As measured, SiO2 (P6222) has a volume of 13.23 Å³/atom (diffraction). SiO2 (P6222) was studied in LDA, where its volume equals 13.4 Å³/atom. TaTi₂C₂Si (P-6m2) was studied in LDA, where its volume equals 11.8 Å³/atom.